* intermetallic TaW4Ti (Cmm2, orthorhombic): MACE-MPA-0 (machine-learned potential) shear modulus (Hill average) 89.16 GPa, Young's modulus (Hill average) 236.5 GPa, Poisson's ratio (Hill average) 0.326, longitudinal speed of sound in a polycrystal 4.624 km/s, transverse speed of sound in a polycrystal 2.349 km/s, elastic Debye temperature 307.8 K
* ruthenium palladium phosphide RuPdP (F-43m, cubic): SOGGA bulk modulus 246 GPa
* CdZn4O5 (I-4m2): r2SCAN0 calculated band gap 2.90 eV
* K2PoI6 (I4/m): vdW-DF formation energy -1.18 eV/atom
* scandium gallium zirconium nitride Sc2GaZr3N6 (C2/m, monoclinic): r2SCAN density of states within about 0.4 eV of the Fermi level 0.231 states/eV per atom, highest zone-centre vibration of the computed cell 567.9 cm⁻¹, energy of mixing from ScZrN2 and GaZrN2 in the P4/mmm structure 18.07 meV/atom
* intermetallic HfTaIn4 (P4/mmm, tetragonal), (001) biaxial strain, ε = -2%: HSE06 volume 21.7 Å³/atom
* Zr4Pt3NiGe4 (R3m): r2SCAN lowest optical phonon at the zone centre (negative if imaginary) 56.17 cm⁻¹, mean lattice thermal conductivity at 300 K 9.131 W/(m K), lattice thermal conductivity across the c axis at 300 K 10.37 W/(m K), mean lattice thermal conductivity at 300 K with a single isotope of each element 9.365 W/(m K)
* zirconium oxide Zr2O (P-3m1, trigonal): PBEsol lowest optical phonon at the zone centre (negative if imaginary) 109.3 cm⁻¹
* intermetallic AgSn (Cmcm, orthorhombic): r2SCAN density of states within about 0.2 eV of the Fermi level 0.360 states/eV per atom, mean Fermi velocity 10.42 10⁵ m/s, Drude plasma energy (mean over directions) 7.566 eV, resistivity times mean free path, ρλ (mean over directions) 10.49 10⁻¹⁶ Ω m²
* aluminum tetraoxycarbide (I-4, tetragonal): RPA@r2SCAN formation energy -2.52 eV/atom [experiment: Al4CO4 (Cmc21): formation enthalpy = -2303 kJ/mol (powder, 298.15 K, vapour pressure measurements)]
* cadmium silver rhodium hydride CdAgRhH6 (F-43m, cubic): PET-OMAD-S (machine-learned potential) formation energy 0.00 eV/atom
* intermetallic Ru2Ni3Ag (P4/mmm, tetragonal): HSE06 calculated band gap 0.00 eV
* calcium aluminum vanadium oxide Ca2AlVO6 (Fm-3m, cubic): N12 (remark: doubtful) hole mass (harmonic mean over directions) 1.116 m_e
* cesium potassium rubidium telluride Cs2KRbTe2 (P-4m2, tetragonal): PBEsol elastic constant C33 19.78 GPa, elastic constant C44 3.91 GPa, Poisson's ratio (Hill average) 0.334, longitudinal speed of sound in a polycrystal 2.314 km/s, transverse speed of sound in a polycrystal 1.155 km/s, elastic Debye temperature 103.2 K
* C2Si2Ta3V (Pm, monoclinic): SevenNet-l3i5 (machine-learned potential) bulk modulus 175 GPa
* PtNiSi (F-43m), on the lattice of PtPdSi: MS-PBEl (remark: doubtful) magnetic moment 0.09 μB/atom